Simulation summary

wurtzite ZnSe (P63mc), -0.75% uniaxial strain along [1-100] by Stillinger-Weber (force field) => cell volume per atom 23 Å^3/atom [experiment: unstrained ZnSe (P63mc): volume = 22.39 Å³/atom (diffraction)]
BaRhSO6 (P312) by MACE-MPA-0 (machine-learned potential) (remark: without LO-TO splitting) => highest-frequency Γ mode without LO–TO splitting 672 cm⁻¹
Hf4Pd4TlInSb2 (I-4) by PBEsol => hole effective mass (harmonic mean over directions) 0.498 m₀
CoNi12Ag3 (P4/mmm) by HSE06 (remark: doubtful: it includes the strain energy of another functional's geometry) => ΔH_f 0.2 eV per atom